Computed values

[DFT (PBEsol)] B2 RuTa: average volume per atom = 15 Å3/atom [experiment: volume 16.19 Å³/atom (diffraction)]
[PET-OMat-S (machine-learned potential)] La2InAl2Sb [Imm2, No. 44] (remark: without LO-TO splitting): maximum zone-center phonon frequency (no LO-TO splitting) = 335 cm-1